Ni2TiAl (space group Fm-3m); r²SCAN; shear modulus: 72 GPa; Young's modulus: 190 GPa; vs experiment: Ni2TiAl (phase not stated): Young's modulus 262.3 GPa (reaction phase in brazed joint, nanoindentation)
LiBaH3 (space group Pm-3m); r²SCAN; shear modulus: 41 GPa; Young's modulus: 91 GPa
gray tin (tin); r²SCAN; shear modulus: 25 GPa; Young's modulus: 63 GPa; vs experiment: Sn (I41/amd): Young's modulus 53.94 GPa (polycrystal, 298 K); Sn (β, I41/amd): shear modulus 18.4 GPa (293 K)
Na6Cu9(PO4)8 (space group P-1); r2SCAN+U; shear modulus: 38 GPa; Young's modulus: 96 GPa
antiperovskite Y3AlC; r²SCAN; shear modulus: 70 GPa; Young's modulus: 163 GPa
CrNbO4 (chromium niobate) (space group I4_1md); r²SCAN; shear modulus: 107 GPa; Young's modulus: 278 GPa; vs experiment: CrNbO4 (alloy, P42/mnm): shear modulus 100 GPa, Young's modulus 253 GPa
Y3Ni3Ga8 (space group Cm); r²SCAN; shear modulus: 51 GPa; Young's modulus: 131 GPa
Cs2V4O9 (space group I-42d); r²SCAN; shear modulus: 20 GPa; Young's modulus: 51 GPa
V5As3 (space group P6_3/mcm); r²SCAN; shear modulus: 72 GPa; Young's modulus: 181 GPa
BaTiOF4 (space group Pbcm); r²SCAN; shear modulus: 28 GPa; Young's modulus: 74 GPa
spinel Lu2MnSe4; r²SCAN; shear modulus: 23 GPa; Young's modulus: 61 GPa
KIrF6 (space group R-3); r²SCAN; shear modulus: 10 GPa; Young's modulus: 26 GPa
RhPt5 (space group C2/m), nonmagnetic calculation; r²SCAN; shear modulus: 71.7 GPa; Young's modulus: 198 GPa
Mn2Be3B2 (space group Cmmm); r²SCAN; shear modulus: 152 GPa; Young's modulus: 338 GPa
Ba3Ir2O7 (space group I4/mmm); r²SCAN; shear modulus: 61 GPa; Young's modulus: 161 GPa
Ti3SbN (space group Cmcm); r²SCAN; shear modulus: 62.9 GPa; Young's modulus: 166 GPa
wurtzite magnesium telluride (space group P6_3mc); r²SCAN; shear modulus: 13 GPa; Young's modulus: 35 GPa
KLiTe (space group P4/nmm); r²SCAN; shear modulus: 13 GPa; Young's modulus: 32 GPa
Ca2ZrF8 (space group I-42m); r²SCAN; shear modulus: 31 GPa; Young's modulus: 83 GPa
MgCoNi (space group Amm2); r²SCAN; shear modulus: 61 GPa; Young's modulus: 159 GPa
WOsBe (space group Pnma); r²SCAN; shear modulus: 90 GPa; Young's modulus: 244 GPa
Mn3Al4Si2 (space group C2); r²SCAN; shear modulus: 85 GPa; Young's modulus: 194 GPa
V6SnSi (space group Pm-3); r²SCAN; shear modulus: 72 GPa; Young's modulus: 191 GPa
α-PbO2-type GeO2 (space group Pbcn); r²SCAN; shear modulus: 148 GPa; Young's modulus: 375 GPa; vs experiment: GeO2 (amorphous): Young's modulus 43 GPa; GeO2 (rutile, P42/mnm): shear modulus 150.9 GPa (293 K, Hill average of single-crystal elastic constants, ultrasonic pulse)
Hg2BeTe3 (space group Cmc21); r2SCAN+rVV10; shear modulus: 20 GPa; Young's modulus: 52 GPa
Mo2Ni3Ge (space group P6_3/mmc); GGA-PBEsol; shear modulus: 126 GPa; Young's modulus: 326 GPa
PbMg2F6 (space group P4/mmm); r²SCAN; shear modulus: 30 GPa; Young's modulus: 80 GPa
Zr8Co2N (space group C2/m); r²SCAN; shear modulus: 53 GPa; Young's modulus: 138 GPa
TaNi4Ir (space group F-43m); r²SCAN; shear modulus: 139 GPa; Young's modulus: 356 GPa
Ti4Ir3 (space group I4/mmm); r²SCAN; shear modulus: 85 GPa; Young's modulus: 225 GPa
BaMgO2 (space group P3121); r²SCAN; shear modulus: 43 GPa; Young's modulus: 110 GPa
Ba5La3Se8 (space group R-3m); r²SCAN; shear modulus: 28 GPa; Young's modulus: 71 GPa